SCAN run on Te (P3121) finished: calculated bandgap = 0.2 eV [measured: band gap 0.34 eV (crystalline Te)]
r²SCAN run on orthorhombic ordered Mg0.2Cd0.4Zn0.4Te (Imm2, No. 44), (010)-oriented surface, thickness t = 4.5 Å finished: EA = 3.1 eV
SCAN run on trigonal Ga2AlAsSb2 (P3m1, No. 156), (11-20)-oriented surface, thickness t = 8.5 Å finished: EA = 4.0 eV
PET-OMat-S (machine-learned potential) run on alpha-Sn (Fd-3m), P substituting for Sn, 1 in 32 finished: substitutional energy = 0.4 eV
GGA-PBE run on KAlF4 (potassium tetrafluoroaluminate), (100) slab, ~7 Å thick, indexed on the ordered crystal's axes, outermost F replaced by Br finished: ionization potential (IP) = 7.0 eV
optB86b-vdW run on ZrGeSb (P4/nmm), (101) surface, 13.8 Å film finished: N(E) within ~0.2 eV of EF = 0.359 states/eV per atom
GGA-PBE run on rhombohedral CdSnSb2 (R3m, No. 160), neutral Sb vacancy (VSb) (next to 1 Cd and 3 Sn), 28-atom cell, μi = μi(pure element) (remark: doubtful: it includes the strain energy of another functional's geometry) finished: energy of formation = 0.8 eV
r²SCAN run on hexagonal niobium disilicide, (0001)-oriented surface, thickness t = 6.6 Å finished: average nearest-neighbor distance = 2.588 Å, film thickness measured between the outermost atomic centers = 4.465 Å, minimum interatomic distance = 2.564 Å
GGA-PBEsol run on monoclinic ZrGeSi (C2/c, No. 15) finished: minimum interatomic distance = 2.657 Å
r²SCAN run on VWSi4 (C2/m), (110) surface, 11.7 Å film finished: surface energy σ = 2.4 J m-2
GGA-PBE run on trigonal ordered Mg0.5Zn0.5O (P3m1, No. 156), neutral Mg on the Zn site (MgZn), 36-atom supercell finished: calculated largest Eg near the Fermi energy = 1.891 eV, calculated electronic gap between occupied and empty levels = 1.891 eV [measured: Mg0.5Zn0.5O (alloy): band gap 4.5 eV (film)]
GGA-PBE run on TiSi2 (titanium disilicide), (001) slab, around 9 Å in thickness finished: a = 4.787 Å, b = 4.787 Å, average nearest-neighbor distance = 2.508 Å, out-of-plane distance between the outermost atoms = 6.426 Å
GGA-PBE run on orthorhombic TiMo (Cmmm, No. 65), (100)-oriented surface, thickness t = 7.9 Å finished: surface energy σ = 2.4 J m-2
GGA-PBEsol run on 4H-silicon carbide finished: E_f = -0.3 eV per atom [measured: formation enthalpy -66.6 kJ/mol, or -0.345 eV/atom (4H)]
GGA-PBEsol run on Cs2Ni3P2I2 (Fmm2) finished: a = 6.306 Å, b = 14.95 Å, unit-cell parameter c = 10.88 Å
SevenNet-0+D3(BJ) (machine-learned potential) run on cubic STO finished: average volume per atom = 12 Å³/atom [measured: volume 11.85 Å³/atom (diffraction)]